With r2SCAN, we obtain for Sr2FeO2Cl2 (space group I4/mmm, no. 139) a D(E) averaged from about 0.2 eV below to about 0.2 eV above EF of 0.199 states/eV per atom, a spin polarization ratio near the Fermi energy of -71.20 % and a highest spin moment of any atom of 3.281 μ_B. Calculations on LaPt2In2B (space group P4/mmm) with vdW-DF-cx yield a D(E) averaged from about 0.2 eV below to about 0.2 eV above EF of 0.610 states/eV per atom. Calculations on Ga5AlP4Sb2 (space group Pmm2, no. 25) ((001) in-plane biaxial strain of -0.75%) with PBEsol yield an E_strained − E_unstrained of 0.941 meV/atom and an average in-plane stress (tensile positive) of -0.894 GPa. With rVV10, we obtain for TlGaSSe (space group C2/m, no. 12) (+3% [100] uniaxial strain) a lowest zone-centre optic mode frequency (negative when imaginary) of 31.18 cm⁻¹. Calculations on Tl4SiGe3P4 (space group Cm) with PET-MAD-S 1.6 (machine-learned potential) yield a compression modulus of 59 GPa. Calculations on L10 AgPd (space group P4/mmm, no. 123) (superlattice with 1/1 periodicity) with AM05 yield a ρλ figure of merit for c-axis transport of 11.73 10⁻¹⁶ Ω m². With HSE06, we obtain for CdZn2S2Se (space group C222, no. 21) an a-axis lattice constant of 3.814 Å, a unit-cell parameter b of 7.042 Å, a lattice parameter c of 9.118 Å, a density of 5.238 g cm⁻³, an average nearest-neighbor distance of 2.437 Å and a d_min(Cd–first shell) of 2.572 Å. With rev-vdW-DF2, we obtain for HfZr2S2Se4 (space group P3m1, no. 156) a calculated Eg (direct) of 0.856 eV. With r2SCAN, we obtain for CmPt2 (space group Fd-3m) a D(E) averaged from about 0.2 eV below to about 0.2 eV above EF of 0.396 states/eV per atom, a spin polarization ratio near the Fermi energy of 20.19 % and a highest spin moment of any atom of 6.884 μ_B. With rev-vdW-DF2, we obtain for r-BN (space group R3m) (+2% uniaxial strain along [11-20]) a volume per atom of 9 Å³ per atom. When unstrained BN (F-43m) is measured, the volume is 5.91 Å³/atom (diffraction). With LDA, we obtain for LaSeCl (space group Pmmn) (remark: doubtful: the cell is unstable against strain in DFT) a Hill shear modulus of 12.84 GPa, a VRH Young's modulus of 35.75 GPa and a VRH Poisson's ratio of 0.392. Calculations on GaAlNAs (space group Cc, no. 9) with PBEsol yield a formation energy per atom of -0.5 eV per atom. With r2SCAN, we obtain for Cs2BiF6 (space group P-3m1, no. 164) an a-axis lattice constant of 6.505 Å, a lattice parameter c of 5.019 Å, a density of 5.317 g cm⁻³, an average nearest-neighbor distance of 2.350 Å and an avg. distance from Cs to its 12 NNs of 3.224 Å. With PBEsol, we obtain for CaMg2S3 (space group Immm, no. 71) a static k value of 17. Calculations on scheelite SrWO4 (space group I41/a) (+0.75% uniaxial strain along [110]) with HISS yield a calculated VBM–CBM gap of 6.8 eV. With PBEsol, we obtain for Zr4PdAu (space group P4/mmm, no. 123) a D(E) averaged from about 0.2 eV below to about 0.2 eV above EF of 0.551 states/eV per atom, a Hill shear modulus of 49.75 GPa, a VRH Young's modulus of 132.8 GPa, a c11 of 205.9 GPa, a c12 of 86.53 GPa and a c13 of 116.6 GPa. With rVV10, we obtain for stannous oxide (space group Pmn21, no. 31) (under +1.2% shear between [100] and [001]) an E_strained − E_unstrained of 0.192 meV/atom and a shear stress τ of 0.257 GPa. With G0W0+BSE, we obtain for scandium niobate (space group Pnc2, no. 30) a binding energy Eb of the lowest-energy direct exciton of 0.714 eV, a first bright exciton energy EX of 4.906 eV and a refractive index at 589 nm including excitonic effects of 2.208. Calculations on Sr2PtAgN (space group P4/mmm, no. 123) with PET-OMAD-S (machine-learned potential) (remark: without LO-TO splitting) yield an ω_max(Γ) of 723 cm⁻¹. Calculations on K2TiRuO6 (space group Amm2, no. 38) with MACE-MPA-0 (machine-learned potential) yield a Hill shear modulus of 30.13 GPa, a VRH Young's modulus of 75.80 GPa, a VRH Poisson's ratio of 0.258, a polycrystalline longitudinal sound velocity of 5.131 km/s, an aggregate shear-wave velocity VS of 2.930 km/s and a Debye temperature derived from elastic moduli of 390.6 K. With OFR2, we obtain for CaLaS2 (space group R-3m, no. 166) a formation energy per atom of -2.3 eV per atom. Calculations on CdHgSTe (space group R3m, no. 160) ((10-10) in-plane biaxial strain of -1.2%) with r2SCAN yield a lowest zone-centre optic mode frequency (negative when imaginary) of 12.74 cm⁻¹. Calculations on In5N4As (space group Imm2) with PET-OMat-S (machine-learned potential) yield a compression modulus of 97 GPa. Calculations on Mg6CdZnSe8 (space group P4/mmm, no. 123) with PBEsol yield a formation energy per atom of -1.0 eV per atom. Calculations on Ga2Al2PSb3 (space group Pmm2, no. 25) with PET-MAD-S 1.6 (machine-learned potential) yield a lowest zone-centre optic mode frequency (negative when imaginary) of 58.34 cm⁻¹, an isotropic average of the lattice thermal conductivity tensor at 300 K of 18.63 W/(m·K) and an isotropic average of the lattice thermal conductivity tensor at 300 K in the absence of isotopic disorder of 18.97 W/(m·K). With PBEsol, we obtain for BaLa (space group P-6m2) a bulk resistivity × MFP, basal plane of 13.45 10⁻¹⁶ Ω m², a ρλ figure of merit for c-axis transport of 11.08 10⁻¹⁶ Ω m², a VRH Poisson's ratio of 0.280, a polycrystalline longitudinal sound velocity of 2.233 km/s, an aggregate shear-wave velocity VS of 1.234 km/s and a Debye temperature derived from elastic moduli of 117.5 K. Calculations on HfPtCuZn (space group F-43m, no. 216) with PBEsol yield a volume per atom of 15 Å³ per atom. Calculations on Nb2Al3 (space group Fdd2, no. 43) with r2SCAN yield a formation energy per atom of -0.4 eV per atom. With PBEsol+SOC, we obtain for VMnAs (space group P4/nmm, no. 129) a D(E) averaged from about 0.4 eV below to about 0.4 eV above EF of 0.660 states/eV per atom, a highest spin moment of any atom of 3.358 μ_B and a largest magnitude of the atomic orbital moment μL of 0.021 μ_B. With HSE06, we obtain for Au2InSnSb2 (space group R3m) a calculated VBM–CBM gap of 0.0 eV. Calculations on NiCuAs (space group F-43m, no. 216) with LDA yield a formation energy per atom of -0.1 eV per atom. With PBEsol, we obtain for Sr3CdC4N8 (space group R-3m, no. 166) a c44 of 5.87 GPa, a maximum zone-centre phonon frequency ω_max of the modelled cell of 2074 cm⁻¹, a formation energy referenced to the R-3m phases of CdCN2 and SrCN2 of 17.02 meV/atom and a VRH Poisson's ratio of 0.395.